According to PBEsol, GeCdZnO3 [#156] has a density ρ of 5.737 g/cm^3, a mean nearest-neighbor separation of 1.996 Å, a lattice parameter a of 3.437 Å, a c of 16.89 Å and an average distance from the Ge site to its 4 nearest neighbors of 2.135 Å.

At the non-SCC DFTB (tight binding) level, β-silicon nitride (initial symmetry P63/m) shows a bulk modulus K of 315 GPa. Experimentally, it has a bulk modulus of 234 GPa (β, ceramic, hot-pressed, textured).

At the PBE+SOC level, RbSrBr2I [#123] shows a ΔHf of -1.92 eV atom⁻¹.

According to GLLB-SC, MgCu2O4 [#88] (pressurized to 6 GPa) has a conduction-band effective mass of 1.76 mₑ.

According to PET-MAD-S 1.6 (machine-learned potential), Hf2CN [P-3m1] has a wavenumber of the lowest-lying optical phonon at the Brillouin zone centre (negative if imaginary) of 126.2 cm^-1.

According to r²SCAN+rVV10, GeBiSb3Te7 [#156] has a conduction-band effective mass of 0.15 mₑ.

At the PET-OMat-S (machine-learned potential) level, NiAs-type MnSb [P63/mmc] shows an atomic volume of 20.1 Å3/atom. Experimentally, it has a volume of 21.42 Å³/atom (diffraction).

At the TPSS level, TiMoN2 [#187] shows an atomic volume of 11.5 Å3/atom.